According to HSE, monoclinic AgBi₂Se₃Cl (space group #12) has a computed least direct gap of 1.02 eV.
At the HSE level, rhombohedral Lu₂S₃ (space group #167) shows a computed least direct gap of 3.85 eV.
According to HSE, monoclinic InSb₃Se₆ (space group #11) has a computed least direct gap of 0.75 eV and a computed band gap with spin-orbit coupling of 0.63 eV.
According to HSE, rhombohedral YSbSe₃ (space group #160) has a computed least direct gap of 1.38 eV and a computed band gap with spin-orbit coupling of 1.12 eV.
At the HSE level, orthorhombic perovskite YScO₃ shows a computed least direct gap of 6.33 eV.
At the PBE0 level, orthorhombic CaY₂BeO₅ (space group #33) shows a computed least direct gap of 6.52 eV, a density of 5.10 g/cm³ and an energy above competing phases of 45 meV/atom.
According to HSE, trigonal MgZnSeS (space group #156) has a computed least direct gap of 3.05 eV, a computed band gap with spin-orbit coupling of 2.92 eV, a density of 3.62 g/cm³ and an energy above competing phases of 19 meV/atom.
Experimentally, HgGa2Te4 (I-4) has a density of 6.481 g/cm³ (tetragonal defect chalcopyrite type, X-ray density). At the r2SCANh level, defect chalcopyrite HgGa₂Te₄ shows a computed least direct gap of 1.58 eV, a computed band gap with spin-orbit coupling of 1.30 eV, a density of 6.20 g/cm³ and an energy above competing phases of -21 meV/atom.
In the lab, MgTe (F-43m) shows a band gap of 3.5 eV (quoted in the Experimental column of Table 1) and a band gap of 3.6 eV. At the HSE level, rock salt MgTe shows a computed least direct gap of 3.04 eV and a computed band gap with spin-orbit coupling of 0.77 eV.
According to HSE, orthorhombic Na₂HgF₆ (space group #58) has a computed least direct gap of 3.28 eV.
At the HSE level, δ-Lu₆UO₁₂ shows a computed least direct gap of 3.88 eV, a computed band gap with spin-orbit coupling of 3.68 eV, a density of 9.63 g/cm³ and an energy above competing phases of -30 meV/atom.
In the lab, Ba2LaBiO6 (C2/m) shows an optical gap of 1.77 eV (monoclinic double perovskite, powder, diffuse reflectance). According to HSE, Ba2LaBiO6 (space group C2/m) has a computed least direct gap of 3.79 eV.
At the HSE level, BaSb2O6 (space group P-31m) shows a computed least direct gap of 4.94 eV and a computed band gap with spin-orbit coupling of 4.83 eV.
At the HSE level, hexagonal CsLuS₂ (space group #194) shows a computed least direct gap of 3.88 eV and a computed band gap with spin-orbit coupling of 3.03 eV.
According to HSE, RbTbZnTe3 (space group Cmcm) (remark: 4f levels left out) has a computed least direct gap of 2.08 eV.
According to HSE, monoclinic BaGa₂Ge₂O₈ (space group #14) has a computed least direct gap of 5.33 eV, a density of 4.42 g/cm³ and an energy above competing phases of -38 meV/atom.